Calculated properties

Compound & Symmetry & System & Functional & Remark & Result & experiment \\
\hline
CoSb3 skutterudite & - & - & r2SCAN meta-GGA & - & magnetic moment 0.00 μB/atom & - \\
Ta4CN3 & P-6m2 & (21-30) surface & r2SCAN meta-GGA & - & surface energy 2.97 J/m2 & - \\
CsW2O6 & Fd-3m & - & r2SCAN meta-GGA & - & formation energy -2.35 eV/atom & - \\
SrV2O4 & P2_1/c & - & r2SCAN+U & - & shear modulus 96 GPa; Young's modulus 244 GPa & - \\
Sr2LaMgIr & P4/mmm & - & r2SCAN meta-GGA & - & ratio of the second-greatest to the greatest of the three principal plasma energies 1; share of sunlight that a flat surface absorbs 44 %; transmittance of daylight through a film 10 nm thick 35 %; plasmonic quality −ε1/ε2 at 633 nm 0.11; reflectance at 633 nm 56 %; contrast of the reflectance between polarisations at 633 nm 15 points & - \\
GeBrCl2 & P4/mmm & - & r2SCAN+rVV10, from the Fermi surface & - & mean plasma frequency 3.57 eV & - \\
Ru2HfSi & Fm-3m & temperature: 300 & r2SCAN meta-GGA & - & lattice thermal conductivity along c at 300 K by the Boltzmann equation in r2SCAN 15.62 W/(m K) & - \\
Be4AlSbTe4 & R3m & - & HSE06 hybrid DFT & - & computed band gap 1.62 eV & - \\
InAl3Sb4 & P3m1 & (0001) surface & r2SCAN+rVV10 & may be polar & surface energy 0.84 J/m2 & - \\
NaCuF2 & R-3m & (01-12) surface & r2SCAN+rVV10 & - & surface energy 0.34 J/m2 & - \\
Ca2InGa2GeSi2O12F & P2_1/m & - & r2SCAN meta-GGA & - & volume 11.8 Å³/atom & - \\
LuMgCrO4 & Imma & temperature: 300 & Boltzmann equation in r2SCAN & - & mean width of the phonons, as a share of their frequency, at 300 K by the Boltzmann equation in r2SCAN 1.12 %; share of the lattice thermal conductivity that is tunnelling between modes at 300 K by the Boltzmann equation in r2SCAN 1.58 % & - \\
PbNi2V2O8 & I4_1cd & - & r2SCAN+U & - & bulk modulus 95 GPa & - \\
Ti3TaS6 & R-3 & - & r2SCAN meta-GGA & - & density 4.84 g/cm³; energy above competing phases 67 meV/atom; cohesive energy 5.47 eV/atom; states at Fermi level 0.53 per eV per atom & - \\
Rb2HfO3 & Cmc21 & - & r2SCAN0 & - & computed least direct gap 5.51 eV; density 4.81 g/cm³; energy above competing phases 92 meV/atom & - \\
AgCuAl2S4(103) surface & I-42m & - & r2SCAN meta-GGA & may be polar & surface energy 0.62 J/m2 & - \\
CdPo & F-43m & - & r2SCAN meta-GGA & - & volume 38.5 Å³/atom & volume 37.01 Å³/atom (diffraction) \\
FeCo3Ga4 & P4/mmm & - & r2SCAN meta-GGA & - & magnetic moment 0.00 μB/atom & - \\
Al5BiSb4 & R3m & - & HSE06+D3 & - & volume 28.6 Å³/atom & - \\
Cu3Al & I4/mmm & - & r2SCAN meta-GGA & - & magnetic moment 0.00 μB/atom & - \\
BaSbTe3(100) surface & P2_1/c & - & r2SCAN meta-GGA & - & work function 4.47 eV & - \\
Tl2AgICl2 & Cmmm & - & r2SCAN meta-GGA & - & density 6.54 g/cm³; energy above competing phases 34 meV/atom & - \\
Li2BC & P-6m2 & spin-orbit: if heavy & r2SCAN meta-GGA & - & resistivity at 300 K of a square wire 8 nm wide in r2SCAN, with any correction for spin-orbit coupling 14.5 μΩ cm & - \\
BaGa2Al2(001) surface & I4/mmm & - & r2SCAN meta-GGA & - & surface energy 0.88 J/m2 & - \\